First-principles data

Q: What does DFT-HSE06 give for Na2AuSb (space group Cmcm)?
A: The net moment is 0.0 μB/atom.

Q: What does RPBE against the same mixture give for Ca2Na13P3U2 (space group R-3m) (compare: mixture)?
A: The energy in RPBE above the mixture of its competing phases is 39 meV per atom.

Q: What does DFT-r2SCAN give for LaMnAsH (space group P4/nmm)?
A: The volume is 18 Å³/atom.

Q: What does DFT-r2SCAN give for KBaSb (space group P-62m)?
A: The energy of formation is -1.0 eV/atom.

Task: estimate the DFT-r2SCAN result for YIr2Ga3 (space group Cmmm).
Answer: volume 17 Å³/atom

Q: What does optB86b-vdW give for PbHgF4 (space group I41/amd)?
A: The net moment is 0.0 μB/atom.

Q: What does r²SCAN+U give for Fe5O12V3 (space group R3)?
A: The volume is 10 Å³/atom.

Q: What does r²SCAN+rVV10 give for Ag2F4Ni (space group I4/mmm)?
A: The largest atomic moment is 1.66 μB, the magnetisation is 0.00 T and the lead of parallel spins over the best other order is -91 meV per magnetic atom.

Task: estimate the r²SCAN+rVV10, harmonic result for arsenolite (tetraarsenic hexoxide).
Answer: lowest optical phonon at Γ (negative if imaginary) by r2SCAN 83 cm⁻¹, highest phonon at Γ without the LO shift by r2SCAN 784 cm⁻¹, lowest phonon among the waves that double the cell (negative if imaginary) by r2SCAN 32 cm⁻¹, most imaginary phonon (negative, or 0 if there is none) by r2SCAN 0 cm⁻¹, top of the phonon spectrum by r2SCAN 844 cm⁻¹ and mean phonon frequency by r2SCAN 359 cm⁻¹
Experimentally, As4O6 (P21/c) has a highest zone-centre phonon of 814 cm⁻¹ (Raman).

Task: estimate the DFT-r2SCAN result for Li4Mn2Sb3 (space group Cc).
Answer: density 4.11 g/cm³, energy above competing phases 45 meV/atom, cohesive energy 2.77 eV/atom and states at Fermi level 0.23 per eV per atom

Task: estimate the r²SCAN+rVV10 result for cupric chloride (space group I41/a).
Answer: density 3.56 g/cm³, energy above competing phases 23 meV/atom and cohesive energy 3.03 eV/atom
Experimentally, CuCl2 (C2/m) has a density of 3.44 g/cm³ and a cohesive energy of 192.4 kcal/mol (298 K).

Task: estimate the r²SCAN+rVV10 result for As3Au2CuSr3 (space group Cmcm).
Answer: density 7.40 g/cm³, energy above competing phases -1 meV/atom, cohesive energy 3.99 eV/atom and states at Fermi level 0.01 per eV per atom